PET-MAD-S 1.6 (machine-learned potential) gives AgCuAl₂ [#160] (+2% (11-20) biaxial strain) a volume of 15.5 Å³ per atom.

MACE-MPA-0 (machine-learned potential) predicts that CdMn₂ZnTe₄ [#8] (-2% (001) biaxial strain) has a volume of 32.5 Å³ per atom.

DFT-PBEsol gives Sr₂ZrTiO₆ [#123] (at p = 12 GPa) a volume of 12.2 Å³ per atom.

DFT-r2SCAN gives SiSn [#186] a volume of 27.2 Å³ per atom.

PET-OMAD-S (machine-learned potential) gives Pb₆S₅Se [#12] (at p = 8 GPa) a volume of 23.3 Å³ per atom.

DFT (LDA) predicts that SnSSe [#12] has a volume of 23.1 Å³ per atom.

DFT-PBEsol predicts that In6As5Sb [P3m1] (-1.5% biaxial strain in the (11-20) plane) has a volume of 28.8 Å³ per atom.

DFT-r2SCAN gives LiMgPtSn [#216] a volume of 16.8 Å³ per atom. Experiment gives LiMgPtSn (F-43m) a volume of 16.36 Å³/atom (diffraction).

DFT-PBE gives CdHg5Te6 [C2] a volume of 33.6 Å³ per atom.

DFT-PBE predicts that Co₄Ni₃Al₇ [#156] has a volume of 12.9 Å³ per atom.

LDA+SOC gives B2 NbRu [#221] a volume of 15.4 Å³ per atom. In experiments on it, the volume is 16.14 Å³/atom (diffraction).

rigid-ion Morse (force field) predicts that α-quartz SiO2 [P3221] (+3% uniaxial strain along [0001]) has a volume of 13.0 Å³ per atom. As measured, unstrained SiO2 (P3221) has a volume of 12.56 Å³/atom (diffraction).

PET-MAD-S 1.6 (machine-learned potential) predicts that SrSnNCl [#160] has a volume of 23.6 Å³ per atom.

PET-OMat-S (machine-learned potential) predicts that Fe₉Pt₂Pd [#123] has a volume of 13.0 Å³ per atom.

CHGNet 0.3.0 (machine-learned potential) predicts that Sb (antimony) [#225] has a volume of 27.5 Å³ per atom. As measured, it has a volume of 24.49 Å³/atom (diffraction).

r2SCAN+D3(BJ) predicts that trigonal Se [P3121] (+2% uniaxial strain along [11-20]) has a volume of 27.2 Å³ per atom. When unstrained Se (P3121) is measured, the volume is 26.10 Å³/atom (diffraction).

DFT-PBEsol gives Sr₃Zr₂TiO₉ [#65] a volume of 13.3 Å³ per atom.

revPBE gives TaRuC₂ [#174] a volume of 11.5 Å³ per atom.

LDA+U predicts that TiSiO₄ (titanium orthosilicate) [#65] has a volume of 8.9 Å³ per atom.

DFT-PBEsol predicts that Co₂Ir [#139] (at p = 10 GPa) has a volume of 11.4 Å³ per atom.

rev-vdW-DF2 gives Pd2TeSe3 [Pc] (-3% biaxial strain in the (001) plane) a volume of 21.4 Å³ per atom.

WC predicts that Mg5Cd3Se8 [P222] has a volume of 27.0 Å³ per atom.

DFT-PBEsol predicts that cubic strontium fluoride (-1.2% (110) biaxial strain) has a volume of 15.8 Å³ per atom. In the lab, unstrained SrF2 (Fm-3m) shows a volume of 15.54 Å³/atom (diffraction).

SevenNet-0 (machine-learned potential) predicts that PbCuOF [P4/nmm] has a volume of 14.4 Å³ per atom.